C5H5NBrCl (P21/m): theory against experiment

### Volume
| source | value | notes |
|---|---|---|
| lab | 12.97 Å³/atom | 295 K, diffraction |
| r2SCAN+D4 | 12.62 Å³/atom | calculated |
| r2SCAN+rVV10 | 12.05 Å³/atom | calculated |